Formula	Space group	observed	Method	Result
L-Mg2NF	-	a = 4.186, c = 10.042 Å (diffraction)	HSE	lattice constant a 4.166 angstrom; length of lattice vector c 10.07 angstrom
Sc3Te2Se2	No. 12	-	GGA-PBEsol	atomic volume 24.2 Å³ per atom